Computed values

According to DFT (PBEsol), Rb2PtC6N6 (No. 162) (in the K2PtC6N6 lattice) has an electron effective mass of 4.71 mₑ.
At the HSE06 hybrid DFT level, chalcopyrite CdSnAs2 (I-42d) (+3% biaxial strain in the (001) plane) shows a strain energy of 10.78 meV atom⁻¹ and an avg. in-plane stress (+ = tension) of 1.820 GPa.
At the r2SCAN meta-GGA level, WIr2Co (I4/mmm) shows a net spin moment of 0.46 μ_B/atom.
According to BEEF-vdW, HfTiTe4 (C2/m) has a formation energy of -0.73 eV per atom.
According to r2SCAN meta-GGA, Ti3VO8 (No. 21) (under biaxial strain of -2.25% in the (100) plane, other dimensions fixed) has an avg. in-plane stress (+ = tension) of -10.12 GPa.
As measured, HgTe (F-43m) has a volume of 34.01 Å³/atom (diffraction). According to SOGGA, wurtzite HgTe (P63mc) has a cell volume per atom of 34.1 Å³/atom.
According to DD-r2SCANH, C6H7FO3 (P1) (at 4 GPa) has a computed E_g (direct) of 9.132 eV.
According to r2SCAN meta-GGA, V3Ni (No. 223) (uniaxially strained by -2% along [111]) has a cell volume per atom of 12.4 Å³/atom.
According to DFT-LDA, In2Ga2AsSb3 (No. 166) has a formation energy of -0.01 eV per atom.
According to MN15-L, CdSnBi2 (P4/mmm) has a density of electronic states g(E) within roughly 0.2 eV on either side of the Fermi level of 0.546 states/eV per atom and an avg. Fermi velocity v_F of 8.453 10⁵ m/s.
At the r2SCAN meta-GGA level, V8CrRe (No. 12) shows a D_calc of 8.169 g/cm^3, a mean nearest-neighbor separation of 2.532 Å, an a-axis length of 12.08 Å, a cell parameter along the b axis of 4.195 Å, a lattice parameter c of 5.232 Å and a conventional unit-cell parameter β of 97.97 degrees.
At the DFT-LDA level, PtSnMoS6 (No. 156) (remark: doubtful: it includes the strain energy of another functional's geometry) shows a formation energy of -0.54 eV per atom.
According to r2SCAN meta-GGA, SrCa3Mg4 (No. 123) has a C33 of 35.80 GPa, a C44 of 25.61 GPa, a Poisson's ratio (Voigt–Reuss–Hill average) of 0.227, a polycrystalline longitudinal sound velocity of 4.917 km s⁻¹, a polycrystalline shear wave velocity of 2.922 km s⁻¹ and an elastic-constant Debye temperature T_D of 301.1 K.
According to r2SCAN meta-GGA, InAl3B2N6 (P3m1) (at 10 GPa) has a cell volume per atom of 9.3 Å³/atom.
According to r2SCAN meta-GGA, ZnSnCl6 (No. 147) has a cell volume per atom of 24.6 Å³/atom.
At the r2SCAN meta-GGA level, EuMgBi2 (No. 139) shows a cell volume per atom of 30.6 Å³/atom.
At the DFT (PBEsol) level, Ag2V2TiSe6 (No. 162) shows a formation energy of -0.60 eV per atom.
At the PET-OMat-S (machine-learned potential) level, Ba3SrRh2O9 (No. 164) (remark: without LO-TO splitting) shows a maximum zone-center phonon frequency (no LO-TO splitting) of 703 1/cm.
According to r2SCAN meta-GGA, Li3NpS4 (No. 69) has a computed band-gap energy of 0.00 eV.
According to MS1, Fe3Cu2Co2 (No. 12) (in the Ru3Cu2Co2 lattice) has a net spin moment of 1.73 μ_B/atom.
At the mBEEF level, Hg3S2Te (No. 9) (ordered variant in P1) (remark: doubtful: it includes the strain energy of another functional's geometry) shows a formation energy of -0.17 eV per atom.
According to HSE06 hybrid DFT, GeSiO4 (No. 5) has a computed band-gap energy of 6.29 eV.
According to DFT (PBEsol), FeAlSi2 (Cmcm) (+1.5% uniaxial strain along [001]) has a cell volume per atom of 13.0 Å³/atom.
According to r2SCAN meta-GGA, Au12In3Sn (No. 123) has a D_calc of 15.82 g/cm^3, a mean nearest-neighbor separation of 2.957 Å, an a-axis length of 4.184 Å, a lattice parameter c of 16.95 Å and a mean distance between the gold site and the 12 closest atoms of 2.971 Å.
According to PET-MAD-S 1.6 (machine-learned potential), Ti3VSiC2 (Cmcm) has a G_H of 125.2 GPa, an aggregate Young's modulus Y (VRH) of 305.4 GPa, a Poisson's ratio (Voigt–Reuss–Hill average) of 0.220, a polycrystalline longitudinal sound velocity of 8.518 km s⁻¹, a polycrystalline shear wave velocity of 5.104 km s⁻¹ and an elastic-constant Debye temperature T_D of 730.7 K.
At the DFT (PBEsol) level, ScO2 (No. 12) shows a formation energy of -2.99 eV per atom.
At the r2SCAN meta-GGA level, Mg6RhPt5 (No. 65) (uniaxially strained by -3% along [010]) shows a cell volume per atom of 15.2 Å³/atom.
At the r2SCAN meta-GGA level, SrCaCu2As2 (No. 164) (uniaxially strained by -0.75% along [0001]) shows a computed band-gap energy of 0.18 eV.
At the r2SCAN meta-GGA level, Au2AlInO4 (No. 166) shows a cell volume per atom of 12.9 Å³/atom.
According to MVS, HfO2 (Pa-3) (remark: doubtful) has a direction-averaged hole mass m_h (harmonic mean) of 1.310 mₑ.
According to DFT (PBEsol), Ag2CuIn2 (No. 12) has a density of electronic states g(E) within roughly 0.2 eV on either side of the Fermi level of 0.285 states/eV per atom.
According to r2SCAN meta-GGA, NaNbWO6 (No. 113) (under biaxial strain of +0.5% in the (001) plane) (remark: doubtful) has an electron effective mass of 0.90 mₑ.